Calculated properties

HSE06@PBE run on HfZrO4 (HZO) in Pc, -1.6% biaxial strain in the (001) plane finished: calculated smallest direct gap = 6.239 eV
PBE run on Ca6SiGeO2 in Imm2, +2.4% uniaxial strain along [100] (remark: doubtful: the gap is so narrow that the bands may be crossed or inverted) finished: calculated smallest direct gap = 0.089 eV [experiment: unstrained Ca6SiGeO2 (alloy, Pnma): band gap 0.84 eV (diffuse reflectance)]
PBEsol run on TiSi2O6 in C2, +2% biaxial strain in the (100) plane, other dimensions held finished: calculated smallest direct gap = 4.276 eV
GW (G0W0@PBEsol) run on VCoSi in F-43m finished: calculated smallest direct gap = 1.712 eV
r2SCAN0 run on KMgSb in P4/nmm finished: calculated smallest direct gap = 2.959 eV
RPBE+D3 run on GaP (gallium(III) phosphide), -1.2% biaxial strain in the (001) plane finished: calculated smallest direct gap = 1.746 eV [experiment: unstrained GaP (F-43m): smallest direct gap 2.8 eV]
GW (G0W0@PBE) run on SnSiC2 in P-4m2, +1% biaxial strain in the (100) plane, other dimensions held finished: calculated smallest direct gap = 2.553 eV
PBE+D4 run on wurtzite ZnO in P63mc, +1.8% shear strain between [1-100] and [0001] finished: calculated smallest direct gap = 0.694 eV [experiment: unstrained ZnO (P63mc): band gap 3.37 eV (300 K)]
HSE06@PBE run on CdZn3Se4 in Pmm2, +1.2% biaxial strain in the (100) plane finished: calculated smallest direct gap = 1.637 eV [experiment: CdZn3Se4 (alloy, F-43m): band gap 2.46 eV (film, 15 K, photoluminescence)]
HSE06@PBE run on CdZnNb2O7 in C2 finished: calculated smallest direct gap = 5.041 eV
HSE06 run on TaSbO5 in Cmcm finished: calculated smallest direct gap = 2.921 eV
GW (G0W0@LDA) run on cubic CsSnCl3 in Pm-3m finished: calculated smallest direct gap = 1.608 eV [experiment: optical gap 2.83 eV (at room temperature, by diffuse reflectance, on a powder)]
HSE06@PBE run on Hf2GeSiO8 in I-4, +1.6% biaxial strain in the (001) plane, other dimensions held finished: calculated smallest direct gap = 6.421 eV
MS2 run on Bi2O2Se (bismuth oxyselenide) in I4/mmm, -2.4% uniaxial strain along [001] finished: calculated smallest direct gap = 1.506 eV
HSE06@PBE run on SrZnSe2 in P3m1, at 0.5 GPa finished: calculated smallest direct gap = 1.896 eV
LDA run on SrPbZr2O6 in P4/mmm finished: calculated smallest direct gap = 3.054 eV
PBE run on β-cristobalite silicon dioxide in Fd-3m finished: calculated smallest direct gap = 5.394 eV [experiment: SiO2 (P42/mnm): optical gap 8.75 eV (single crystal, 290 K, optical absorption threshold)]
PBEsol run on Pb2GeSiO8 in Pm, on the lattice of Sn2GeSiO8 finished: calculated smallest direct gap = 0.775 eV
rev-vdW-DF2 run on W2Mo2S5Se3 in P3m1 finished: calculated smallest direct gap = 0.511 eV
PBE0@PBE run on Na3YCl6 (sodium yttrium chloride) in Fm-3m finished: calculated smallest direct gap = 5.920 eV
HSE06 run on wurtzite zinc sulphide, started as wurtzite finished: calculated smallest direct gap = 3.300 eV [experiment: band gap 3.91 eV (2H, 2 K, gap at Gamma)]
PBEsol run on BaCa2Sn3O9 in P4/mmm, on the lattice of BaSr2Sn3O9 finished: calculated smallest direct gap = 1.949 eV
HSE06@PBE run on PbGeSSe in Pmc21, -1% biaxial strain in the (010) plane finished: calculated smallest direct gap = 1.390 eV
LDA run on PdPtBr4 in Pc finished: calculated smallest direct gap = 0.559 eV
SCAN run on rhombohedral LAO, at 2 GPa finished: calculated smallest direct gap = 4.590 eV [experiment: LaAlO3 (R-3c) at ambient pressure: band gap 5.6 eV (single crystal, optical measurement)]
PBEsol0 run on diamond (carbon), +3.6% biaxial strain in the (001) plane, other dimensions held finished: calculated smallest direct gap = 6.874 eV [experiment: unstrained C (Fd-3m): smallest direct gap 7.3 eV (ultraviolet reflectance with Kramers-Kronig analysis)]
PBEsol run on RbYS2 in R-3m finished: calculated smallest direct gap = 2.832 eV
WC run on InGa3Se3S in P3m1, at 4 GPa finished: calculated smallest direct gap = 0.665 eV
LDA run on Ge in P43212 finished: calculated smallest direct gap = 0.519 eV
PBE+D3(BJ) run on In3GaO6 in R32, +2.25% biaxial strain in the (10-10) plane finished: calculated smallest direct gap = 1.186 eV
vdW-DF-C09 run on ScInAlN3 in Cm, -1.2% biaxial strain in the (001) plane finished: calculated smallest direct gap = 2.159 eV
PBE+D3(BJ) run on Sn2SSe3 in P-3m1, +3% biaxial strain in the (0001) plane, other dimensions held finished: calculated smallest direct gap = 0.426 eV